Compound  Space group  System  observed  Functional  Remark  Average volume per atom [Å³/atom]
P2Se5  Fdd2  -2.4% biaxial strain in the (100) plane  unstrained P2Se5 (P21/c): volume = 26.97 Å³/atom (295 K, diffraction)  DFT (PBEsol)  -  26.8
Pd5TlSe  P4/mmm  -  -  DFT-LDA  -  16.0
Y5Si3  P63/mcm, no. 193  [0001] axis strained uniaxially by -1%  -  PET-OMAD-S (machine-learned potential)  -  23.7
tetragonal TiH2  -  (001)-plane biaxial strain: -0.8%  unstrained TiH2 (I4/mmm): volume = 7.25 Å³/atom (diffraction)  DFT (r2SCAN)  -  7.1
SnSb  P4/mmm, no. 123  [110] axis strained uniaxially by +1.5%  unstrained SnSb (Fm-3m): volume = 28.79 Å³/atom (diffraction)  WC  -  28.9
TiTa2Nb2N5  C2/m, no. 12  -  -  SevenNet-0 (machine-learned potential)  -  10.8
Hg5Se2Te3  C2  +1.5% biaxial strain in the (001) plane  -  DFT-LDA  -  30.4
Zn3STe2  I-4m2, no. 119  -  -  DFT (PBE)  -  26.2
ordered W0.5Mo0.5O3  Cmm2, no. 35  -  -  SevenNet-l3i5 (machine-learned potential)  -  14.6
cubic perovskite CsMnF3  -  -  -  DFT (PBEsol)  not the ground state; doubtful  16.1
Sn5Zn3O8  P4mm, no. 99  -  -  rev-vdW-DF2  -  17.3
Ga4TeSe2S  P3m1, no. 156  -  -  MACE-MPA-0+D3(BJ) (machine-learned potential)  -  25.3